Calculated properties

## CaC2-type barium peroxide
DFT-r2SCAN results
average volume per atom: 16.6 Å^3/atom
measured: volume = 16.33 Å³/atom (diffraction)

## cubic ordered Sn0.625Si0.375 (P-43m, No. 215)
GFN1-xTB (tight binding) results
average volume per atom: 28.9 Å^3/atom

## monoclinic ordered SnS1.25Se0.75 (Pm, No. 6), Pm configuration, 33% heteroatomic pairs
PBE+D3(BJ) results
average volume per atom: 23.7 Å^3/atom

## NbTi3Si8 (Pmm2)
PET-OMat-S (machine-learned potential) results
average volume per atom: 14.6 Å^3/atom

## orthorhombic TiTaO4 (Pmn2_1, No. 31), biaxial ε∥ = -2%, (100) plane
PET-OMat-S (machine-learned potential) results
average volume per atom: 11.2 Å^3/atom

## cubic strontium zirconate
DFT-r2SCAN results
average volume per atom: 14.3 Å^3/atom
measured: SrZrO3 (Pnma): volume = 13.79 Å³/atom (diffraction)

## monoclinic TlV3O2F6 (P2_1/c, No. 14)
PBE+U results
average volume per atom: 13.5 Å^3/atom

## rhombohedral CdHgZr2S6 (R32, No. 155), biaxial ε∥ = -1.6%, (0001) plane
PET-OMAD-S (machine-learned potential) results
average volume per atom: 21.8 Å^3/atom